According to r²SCAN, a sheet of CoSBr [Pmmn] (2 layers) has an E_vac − E_VBM of 6.11 eV.
At the GGA-PBE level, AuPS4 [#82] shows an atomic volume of 24.0 A^3/atom. As measured, AuPS4 (P-1) has a volume of 26.50 Å³/atom (diffraction).
At the LDA level, a neutral P vacancy defect (Vac_{P}) (next to 3 B and 1 Ga) in GaBP2 [#160] (28-atom cell, from the pure elements) (remark: doubtful: it includes the strain energy of another functional's geometry) shows a defect formation energy of 3.83 eV.
According to r²SCAN, a neutral S vacancy defect (Vac_{S}) (next to 2 Nb and 1 Re) in a sheet of NbMoReS6 (27-atom cell) (remark: doubtful) has a CBM depth below vacuum of 4.86 eV.